Computed values

Ta2Mo3 (R-3m) by BLYP → mean atomic volume 17.3 A^3/atom
Cs₂HgO₂ (I4/mmm) by r2SCAN → mean atomic volume 28.6 A^3/atom; vs experimental value: volume = 27.46 Å³/atom (diffraction)
AlB2-type magnesium diboride by r2SCAN → mean atomic volume 9.5 A^3/atom; vs experimental value: volume = 9.68 Å³/atom (diffraction)
Sr2Bi (I4/mmm) by revTPSS → mean atomic volume 39.3 A^3/atom; vs experimental value: volume = 36.98 Å³/atom (diffraction)